First-principles data

PBEsol predicts that Hf3TiO8 (space group C2/m) (-2.4% biaxial strain in the (001) plane) has a volume per atom of 12 A^3/atom.
PET-OMat-S+D3(BJ) (machine-learned potential) predicts that CsBrF6 (space group R-3m, rhombohedral) ((11-20) biaxial strain, ε = +2.25%) has a volume per atom of 20 A^3/atom. As measured, unstrained CsBrF6 (R-3) has a volume of 17.48 Å³/atom (diffraction).